Simulation summary

cubic Laves phase CaNi2 was studied in DFT (PBE), where its volume per atom equals 15.6 Å3/atom.

orthorhombic W3MoSe8 (#44) (under biaxial strain of -0.5% in the (001) plane) was studied in GFN1-xTB (tight binding), where its hole effective mass (harmonic mean over directions) equals 1.129 m0.

orthorhombic CoAuSn8 (#21) was studied in DFT (PBEsol), where its volume per atom equals 23.6 Å3/atom.

Within PBEsol+D3(BJ), Ag2Se (Pn-3m) is found to have a volume per atom of 28.1 Å3/atom. Experiment gives Ag2Se (P212121) a volume of 19.80 Å³/atom (diffraction).

Within CHGNet 0.3.0 (machine-learned potential), tetragonal NiCu2Zn (#123) (under biaxial strain of +1.6% in the (001) plane) is found to have a volume per atom of 12.0 Å3/atom. When unstrained NiCu2Zn (P4/mmm) is measured, the volume is 12.01 Å³/atom (diffraction).

monoclinic PdNiSn2 (#11) was studied in DFT-LDA, where its calculated electronic band gap equals 0.00 eV.

Within DFT (PBEsol), rutile GeO2 (external pressure of 3 GPa) is found to have a ΔV/V_0 of -1.279 %.

C40 CrSi2 (#180) (ε_[0001] = +2%, uniaxial) was studied in SevenNet-0 (machine-learned potential), where its strain energy E_s equals 2.535 meV/atom and its applied uniaxial stress (σ > 0 for tension) equals 3.309 GPa.

Within DFT (PBEsol), melonite (NiTe2) is found to have a volume per atom of 21.8 Å3/atom. In experiments on it, the volume is 22.94 Å³/atom (diffraction).

Within DFT (PBEsol), a 2D sheet of Sb2O3 is found to have an ionisation energy of 5.66 eV.

Within DFT (PBE), monoclinic HfTi3Si2Ge2 (#6) (+2% [100] uniaxial strain, lateral dimensions fixed) is found to have a calculated electronic band gap of 0.00 eV.

orthorhombic GeSi3O8 (#65) (under biaxial strain of +1% in the (001) plane) was studied in GW (G0W0@PBE), where its calculated minimum direct energy gap equals 6.477 eV.